Computed values

Calculations on WMoS2Se2 in Pm (-4.5% biaxial strain in the (001) plane) with SevenNet-l3i5+D3(BJ) (machine-learned potential) yield a volume of 17.1 Å³ per atom.

With DFT-PBE, we obtain for BaSrTi2O6 in Imm2, No. 44 (+3.6% biaxial strain in the (010) plane, other dimensions held) a hole mass (harmonic mean over directions) of 1.405 m_e, an energy relative to the unstrained cell of 16.96 meV/atom and a mean in-plane stress, positive in tension of 5.366 GPa.

With DFT-PBEsol, we obtain for a 2D form of Hf4SnSe10 (remark: doubtful: the gap is so narrow that the bands may be inverted) an electron effective mass of 0.28 electron masses.

With DFT-PBEsol, we obtain for Ti5Pt3Si8 in Pm, No. 6 a density of states within about 0.4 eV of the Fermi level of 0.511 states/eV per atom.

With optB88-vdW, we obtain for YSc2In2N5 in R3m, No. 160 a theoretical smallest direct gap of 1.772 eV.

With DFT (LDA), we obtain for Cu2FeSnS4 in Fmm2, No. 42 (+1.5% biaxial strain in the (100) plane) a largest spin moment on one atom of 2.738 μB, an energy relative to the unstrained cell of 3.142 meV/atom and a mean in-plane stress, positive in tension of 1.898 GPa.

Calculations on Ga4N3P in P3m1, No. 156 with PET-MAD-S 1.6 (machine-learned potential) (remark: doubtful: it includes the strain energy of another functional's geometry) yield a formation energy of -0.08 eV per atom.

With PBE+U, we obtain for Ni4CrGeO8 in F-43m, No. 216 a largest spin moment on one atom of 1.820 μB.

Calculations on CdZnTe2 in R3m, No. 160 with RPBE (remark: doubtful: it includes the strain energy of another functional's geometry) yield a formation energy of -0.49 eV per atom.

With MACE-MPA-0 (machine-learned potential), we obtain for HfWCGe in R3m, No. 160 a volume of 14.6 Å³ per atom.

With optB88-vdW, we obtain for CoNbMo2O10 in P4mm, No. 99 a largest spin moment on one atom of 2.710 μB.

With DFT (r2SCAN), we obtain for Ti12In2TlSn in P-6m2, No. 187 (remark: doubtful: the average over energy may be far from the value at the Fermi level itself, and can even change the other way) a density of states within about 0.4 eV of the Fermi level of 1.071 states/eV per atom.

With DFT-PBE, we obtain for WMo in Cmmm, No. 65 (+1.5% biaxial strain in the (010) plane) a longest distance from W to its first shell of neighbours of 2.787 Å and a strain normal to the (010) plane of -1.335 %.

With PBE+U, we obtain for Co3TeF12 in I4/mmm, No. 139 a lattice constant a of 7.988 Å and a lattice constant c of 8.020 Å.

Calculations on Li2PbNAs in P4/mmm, No. 123 (+1% biaxial strain in the (001) plane, other dimensions held) with DFT-PBE yield a lowest optical phonon at the zone centre (negative if imaginary) of -26.80 cm⁻¹.

Calculations on KAg2PS4 in I-42m, No. 121 (+3% biaxial strain in the (100) plane, other dimensions held) with DFT-PBEsol yield a hole mass (harmonic mean over directions) of 0.620 m_e, an energy relative to the unstrained cell of 10.14 meV/atom and a mean in-plane stress, positive in tension of 2.282 GPa.

Calculations on Ti8C5 in R-3m with DFT-PBEsol yield a density of states within about 0.4 eV of the Fermi level of 0.507 states/eV per atom.

With rev-vdW-DF2, we obtain for PbZrNAs in P3m1, No. 156 (on the lattice of PbVNAs) a mean distance to the nearest neighbour of 2.272 Å and a mean distance from the Zr site to its 3 nearest neighbours of 2.009 Å.

Calculations on CaZn2P2 in P-3m1, No. 164 (-3% uniaxial strain along [0001]) with DFT-PBEsol yield a mean transverse strain of 0.581 %.

With DFT-PBE, we obtain for β-quartz GeO2 (at 4 GPa) (remark: doubtful) a hole mass (harmonic mean over directions) of 3.536 m_e.

When BaZrO3 (Pm-3m) is measured, the band gap is 4.74 eV (cubic perovskite, UV-visible transmittance). Calculations on cubic BaZrO3 in Pm-3m, No. 221 with hybrid DFT (HSE06) yield a theoretical band gap of 4.67 eV.

Calculations on Sc5Al2N7 in R-3m, No. 166 with MACE-MPA-0 (machine-learned potential) yield a formation energy of -1.71 eV per atom.

Calculations on BaGeF6 in R-3m, No. 166 (+0.8% biaxial strain in the (0001) plane) with DFT-PBE yield a lowest optical phonon at the zone centre (negative if imaginary) of 40.86 cm⁻¹.

In the lab, CsCdBr3 (Pm-3m) shows a volume of 30.28 Å³/atom (diffraction). With DFT (r2SCAN), we obtain for cubic perovskite CsCdBr3 in Pm-3m a volume of 34.2 Å³ per atom.